Simulation summary

Task: estimate the HSE06+BSE result for ordered Mg0.5Zn0.5O in P4/nmm (-3% biaxial strain in the (001) plane, other dimensions held).
Answer: refractive index at 589 nm with excitons 1.949

Task: estimate the HSE result for ordered Cs0.75K0.25H in Pm-3m.
Answer: bulk modulus 10 GPa

Q: What does GGA-PBEsol give for Sc2TiMnAu8 in I4/mmm?
A: The bulk modulus is 150 GPa.

Task: estimate the HSE result for InGa2Al3As6 in P3m1.
Answer: calculated band gap 1.22 eV

Q: What does PET-OMAD-S (machine-learned potential) give for Zr2InC in R3m?
A: The shear modulus (Hill average) is 70.41 GPa, the Young's modulus (Hill average) is 174.1 GPa, the elastic constant C11 is 217.4 GPa, the elastic constant C12 is 63.16 GPa, the elastic constant C13 is 56.63 GPa and the elastic constant C33 is 204.1 GPa.

Q: What does PET-OMat-S (machine-learned potential) give for MgSiO3 in R3c?
A: The elastic constant C44 is 125.5 GPa, the Poisson's ratio (Hill average) is 0.239, the longitudinal speed of sound in a polycrystal is 10.11 km/s, the transverse speed of sound in a polycrystal is 5.924 km/s and the elastic Debye temperature is 953.1 K.
In experiments on MgSiO3 (bridgmanite, Pnma), the transverse speed of sound is 6.69 km/s. In experiments on MgSiO3 (enstatite, Pbca), the Debye temperature is 731 K (298 K, from elastic constants, from room-temperature elastic moduli). In experiments on MgSiO3 (orthorhombic), the Poisson's ratio is 0.216 (single crystal, 298 K, Hill average from single-crystal elastic constants, Brillouin scattering). In experiments on MgSiO3 (perovskite, Pnma), the longitudinal speed of sound is 10.94 km/s (298 K, isotropic average).

Task: estimate the r2SCAN+rVV10 result for TlSe-type In0.5Ga0.5Te (at 4 GPa).
Answer: volume 26.7 Å³/atom

Q: What does GGA-PBEsol give for AgCuSn in Amm2?
A: The lowest optical phonon at the zone centre (negative if imaginary) is 23.12 cm⁻¹.

Task: estimate the r²SCAN result for tetragonal KNbO3 (-1% uniaxial strain along [001]).
Answer: lattice constant a 3.982 Å, lattice constant c 4.066 Å, density 4.636 g/cm³, mean distance to the nearest neighbour 2.096 Å, shortest distance from Nb to its first shell of neighbours 1.854 Å and longest distance from Nb to its first shell of neighbours 2.212 Å
Experiment gives unstrained KNbO3 (Amm2) a density of 4.59 g/cm³ (298 K). Experiment gives unstrained KNbO3 (tetragonal, P4mm) a = 3.997, c = 4.064 Å (phase above 224 C).

Task: estimate the r2SCAN+rVV10 result for Pb3HfTi2O9 in P4mm (remark: doubtful: it relaxed to a cell whose proportions differ from the given one's by over 8%).
Answer: hole mass (harmonic mean over directions) 0.521 m_e

Task: estimate the GGA-PBEsol result for InAl3P2Bi2 in Cmm2 (remark: without LO-TO splitting).
Answer: highest zone-center phonon frequency 367 cm-1

Q: What does HSE give for ZnMoN2 in P63mc (+3% biaxial strain in the (10-10) plane, other dimensions held) (remark: doubtful)?
A: The calculated band gap is 0.29 eV.

Task: estimate the BLYP result for AlSc2In2N5 in Imm2 (remark: doubtful: it includes the strain energy of another functional's geometry).
Answer: formation energy -0.91 eV/atom

Task: estimate the HISS+SOC result for Cs2Ca2SbBi in P4mm (remark: without LO-TO splitting).
Answer: highest zone-center phonon frequency 189 cm-1

Q: What does r2SCAN+SOC give for Pt3MoSe2Te6 in P3m1?
A: The density of states within about 0.4 eV of the Fermi level is 0.459 states/eV per atom.

Q: What does PET-OMAD-S (machine-learned potential) give for Ga2Al2As3Sb in Cmm2?
A: The volume is 24.3 Å³/atom.

Task: estimate the PET-OMat-S (machine-learned potential) result for Mg3TaNb2N6 in C2/m.
Answer: transverse speed of sound in a polycrystal 4.368 km/s and elastic Debye temperature 655.4 K

Task: estimate the PET-MAD-S 1.6 (machine-learned potential) result for SrGa2Bi in P4/mmm.
Answer: elastic constant C44 26.65 GPa, Poisson's ratio (Hill average) 0.269, longitudinal speed of sound in a polycrystal 3.112 km/s, transverse speed of sound in a polycrystal 1.748 km/s and elastic Debye temperature 194.6 K

Task: estimate the HSE result for Y3Co2Ga in P4/mmm (-0.75% biaxial strain in the (001) plane) (remark: without LO-TO splitting).
Answer: highest zone-center phonon frequency 185 cm-1

Task: estimate the r²SCAN result for Mo2ZnC in P-6m2.
Answer: formation energy 0.04 eV/atom

Q: What does GGA-PBEsol give for LaAg3Zn2 in P6/mmm?
A: The phonon-limited resistivity at 300 K is 27.6 μΩ cm.

Task: estimate the PET-OMAD-S (machine-learned potential) result for inverse perovskite Sc3AlC.
Answer: bulk modulus 97 GPa

Q: What does r²SCAN give for SrPbF6 in R-3 (+4.5% shear strain between [1-100] and [11-20]) (remark: doubtful: the cells may differ in a second way, such as a distortion that only some of them made, so their differences needn't come from the stated change)?
A: The static dielectric constant is 4.9.

Task: estimate the BLYP result for bcc Nb.
Answer: density of states within about 0.2 eV of the Fermi level 1.691 states/eV per atom, mean Fermi velocity 5.132 10⁵ m/s, Drude plasma energy (mean over directions) 8.889 eV and resistivity times mean free path, ρλ (mean over directions) 3.988 10⁻¹⁶ Ω m²
In the lab, it shows a plasma energy of 7.21 eV (from infrared Drude fit, optical) and a product of resistivity and mean free path of 3.72 10⁻¹⁶ Ω m² (the material constant of Mayadas et al.).